tetragonal Al<sub>2</sub>ScN<sub>3</sub> (I-4m2) was studied in SevenNet-0 (machine-learned potential) (remark: without LO-TO splitting), where its top zone-centre optical mode equals 720 cm⁻¹.

Within DFT (PBEsol), monoclinic CuBOSe (Cc) is found to have a D<sub>calc</sub> of 5.536 g/cm^3, an average nearest-neighbor distance of 1.824 Å, a lattice constant a of 6.719 Å, a lattice parameter b of 8.482 Å, a cell parameter along the c axis of 4.310 Å and a conventional unit cell angle β of 124.2 °.

Within HSE06 hybrid DFT, NbIrNiZn (I-4m2) is found to have a formation energy from the elements of -0.47 eV/atom.

Within HSE06 hybrid DFT, cubic ordered Ti<sub>3</sub>Al<sub>0.5</sub>Ga<sub>0.5</sub>C (Fm-3m) (remark: doubtful: it includes the strain energy of another functional's geometry) is found to have an excess enthalpy over a mechanical mixture of Pm-3m Ti<sub>3</sub>AlC and Pm-3m Ti<sub>3</sub>GaC of 0.309 meV per atom.

Within SevenNet-l3i5 (machine-learned potential), trigonal Zr<sub>2</sub>Hf<sub>2</sub>C (P-3m1) is found to have a compression modulus of 100 GPa.

Within MACE-MPA-0+D3(BJ) (machine-learned potential), rhombohedral Li<sub>2</sub>KSb (R-3m) is found to have a softest optical mode frequency at q = 0 (negative if unstable) of 68.99 cm⁻¹.

Within rVV10, monoclinic ordered In<sub>0.5</sub>Al<sub>0.5</sub>O (Cm) is found to have a D<sub>calc</sub> of 4.105 g/cm^3, an average nearest-neighbor distance of 1.926 Å, a lattice constant a of 5.132 Å, a lattice parameter b of 12.41 Å, a cell parameter along the c axis of 5.089 Å and a conventional unit cell angle β of 119.8 °.

Within r2SCAN+SOC, HgZn4SSe4 (R3m) (-0.5% biaxial strain in the (10-10) plane) is found to have a computed lowest direct bandgap of 0.608 eV.

Within PET-MAD-S 1.6 (machine-learned potential), HfSnGe2O8 (Imm2) is found to have a compression modulus of 217 GPa.

Within r2SCAN meta-GGA, tetragonal RuPtW (P4/nmm) is found to have a formation energy from the elements of -0.07 eV/atom.

rhombohedral ZnCuSr<sub>2</sub> (R3m) was studied in MACE-MPA-0 (machine-learned potential), where its compression modulus equals 20 GPa.

NbPt2Se4Te2 (C2/m) was studied in PBEsol+DMFT, where its long-time d-shell moment in the paramagnet (maximum over sites) equals 0.744 Bohr magnetons, its max. d-shell μ<sub>inst</sub> equals 1.811 Bohr magnetons and its m*/m<sub>band</sub> equals 1.438.

Within DFT (PBEsol), trigonal Zn<sub>2</sub>MgO<sub>3</sub> (P3m1) is found to have a V/N of 11.9 Å³/atom.

body-centered cubic elemental tantalum was studied in r2SCAN+SOC, where its V/N equals 18.1 Å³/atom. As measured, it has a volume of 18.01 Å³/atom (diffraction).

cubic beryllium monoxide (BeO) (Pm-3n) was studied in DFT (PBEsol), where its compression modulus equals 173 GPa. In the lab, BeO (wurtzite, P63mc) shows a bulk modulus of 220.1 GPa.

Within HSE06 hybrid DFT, tetragonal ordered HgSn<sub>0.5</sub>Si<sub>0.5</sub>As<sub>2</sub> (I-42m) is found to have an elastic stiffness constant C<sub>33</sub> of 91.97 GPa, an elastic stiffness constant C<sub>44</sub> of 39.77 GPa, a Poisson's ratio (Hill) of 0.292, an aggregate compressional wave velocity V<sub>P</sub> of 3.883 km s⁻¹, a transverse wave speed c<sub>T</sub> in a polycrystalline solid of 2.106 km s⁻¹ and a Debye temperature from elastic constants of 235.6 K.

MgZn3Zr4Rh4 (I4mm) (-2.4% uniaxial strain along [001], other dimensions held) was studied in HSE12s, where its computed electronic band gap equals 0.00 eV.

LiAg3TiSe4 (P-43m) was studied in DFT (PBEsol), where its hole effective mass (harmonic mean over directions) equals 0.543 m0, its shear modulus (VRH average) equals 12.91 GPa, its aggregate Young's modulus Y (VRH) equals 34.51 GPa, its elastic stiffness constant C<sub>11</sub> equals 59.76 GPa and its elastic stiffness constant C<sub>12</sub> equals 22.85 GPa.

Within v2-sregTM, monoclinic Co<sub>5</sub>Si (P2/m) is found to have an average DOS within approximately ±0.4 eV of the Fermi level of 1.057 states/eV per atom, a spin polarisation in the vicinity of the Fermi level of -62.29 % and a largest local spin magnetic moment μ<sub>spin</sub> of 1.587 Bohr magnetons.

Within PET-OMat-S (machine-learned potential), anatase-type zirconium(IV) oxide is found to have an energy relative to the Pnma phase of -99.76 meV per atom.

orthorhombic Mg<sub>2</sub>Ca<sub>2</sub>AsS<sub>2</sub>Cl (Imm2) was studied in HSE06 hybrid DFT, where its formation energy from the elements equals -1.65 eV/atom.

Within r2SCAN+D3(BJ), monoclinic PtSSe (C2/m) is found to have a lattice constant a of 11.48 Å, a lattice parameter b of 3.601 Å, a cell parameter along the c axis of 6.245 Å, a D<sub>calc</sub> of 7.980 g/cm^3, an average nearest-neighbor distance of 2.423 Å and a conventional unit cell angle β of 99.30 °.

Within r2SCAN meta-GGA, tetragonal SnMnTl<sub>2</sub>S<sub>4</sub> (I-42m) is found to have a V/N of 25.5 Å³/atom.

rhombohedral NaB<sub>2</sub>NbO<sub>6</sub> (R-3) was studied in DFT (PBEsol), where its CBM effective mass equals 1.27 m0.

orthorhombic Ga<sub>2</sub>RhMg<sub>3</sub> (Immm) (under uniaxial strain of -2% in the [100] direction) was studied in r2SCAN meta-GGA, where its lattice constant a equals 3.202 Å, its lattice parameter b equals 4.393 Å, its cell parameter along the c axis equals 15.19 Å, its D<sub>calc</sub> equals 4.898 g/cm^3, its average nearest-neighbor distance equals 2.646 Å and its shortest Rh–X distance (X in the first shell) equals 2.522 Å.

monoclinic CoV<sub>5</sub> (P2/m) was studied in HSE06 hybrid DFT, where its V/N equals 12.4 Å³/atom.

Within vdW-DF3-opt2, orthorhombic Pb<sub>2</sub>Sn<sub>2</sub>CGe<sub>3</sub> (Pmm2) is found to have a V/N of 27.2 Å³/atom.

trigonal Nb<sub>2</sub>HfSrO<sub>8</sub> (P-3m1) was studied in HSE06+BSE, where its binding energy E<sub>b</sub> of the lowest-energy direct exciton equals 1.334 eV, its E<sub>opt</sub> (first bright exciton) equals 4.627 eV and its index of refraction at 589 nm (excitons included) equals 1.977.

Within r2SCAN meta-GGA, tetragonal AlGa<sub>2</sub>YN<sub>4</sub> (I-4) (lattice fixed to that of ScGa<sub>2</sub>AlN<sub>4</sub>) is found to have an ε(0) of 10.3.

fluorite-type SnO2 (Fm-3m) was studied in DFT-LDA, where its V/N equals 10.7 Å³/atom. When SnO2 (P42/mnm) is measured, the volume is 11.91 Å³/atom (diffraction).

Within PET-OMat-S (machine-learned potential), VNb2Pt (P42/mmc) is found to have a formation energy from the elements of -0.35 eV/atom.

LaScTa2O8 (C2) was studied in HSE06 hybrid DFT, where its V/N equals 12.4 Å³/atom.